tetragonal Co₂FeAl (P4/mmm) by RPA@PBEsol (remark: doubtful: it includes the strain energy of another functional's geometry) → formation energy -0.3 eV per atom [measured: Co2FeAl (alloy, Pm-3m): formation enthalpy -90 kJ/mol, or -0.2332 eV/atom (298 K, high-temperature direct synthesis calorimetry)]
Hf2Pt3Al (R-3m) by MACE-MPA-0 (machine-learned potential) → formation energy -0.9 eV per atom
rhombohedral TaSiC₂ (R3m) by DFT-LDA → formation energy 0.1 eV per atom
rhombohedral Ta₂V₂C₃ (R3m) by r2SCAN+rVV10 → formation energy -0.6 eV per atom
rhombohedral ordered AgGaS₀.₅Se₁.₅ (R3m) by HSE06+D3(BJ) (remark: doubtful: it includes the strain energy of another functional's geometry) → formation energy 0.0 eV per atom
Fr2MnI5Cl (I4mm) by LAK (remark: doubtful: it includes the strain energy of another functional's geometry) → formation energy -1.3 eV per atom
stannite Cu2HgGeS4 (I-42m) by r2SCAN meta-GGA → formation energy -0.4 eV per atom
rhombohedral NiPtO₃ (R3̄) by LAK (remark: doubtful: it includes the strain energy of another functional's geometry) → formation energy -1.0 eV per atom
orthorhombic NiTeSe (Pmn2₁) by DFT-LDA → formation energy -0.3 eV per atom
tetragonal V₃Mo₂Pd (P4/mmm) by revTPSS (remark: doubtful: it includes the strain energy of another functional's geometry) → formation energy -0.1 eV per atom
BaSrLa4Zn2O10 (I422) by SevenNet-l3i5+D3(BJ) (machine-learned potential) → formation energy -2.9 eV per atom
tetragonal MgTiGa₂ (P4/mmm) by MS-B86bl → formation energy -0.3 eV per atom